Calculated properties

| Compound | Space group | System | Functional | Remark | Result | experimental value |
|---|---|---|---|---|---|---|
| LiNbO3-type InFeO3 | R3c | - | SevenNet-l3i5 (machine-learned potential) | not the ground state | volume 12 Å^3/atom | InFeO3 (P63/mmc): volume = 11.67 Å³/atom (296 K, diffraction) |
| Sr$_3$Zr$_3$In$_2$N$_2$ (strontium zirconium indium nitride) | P$\bar{4}$m2 | +1.2% biaxial strain in the (001) plane | DFT-PBEsol | - | (001) out-of-plane strain -0.659 % | - |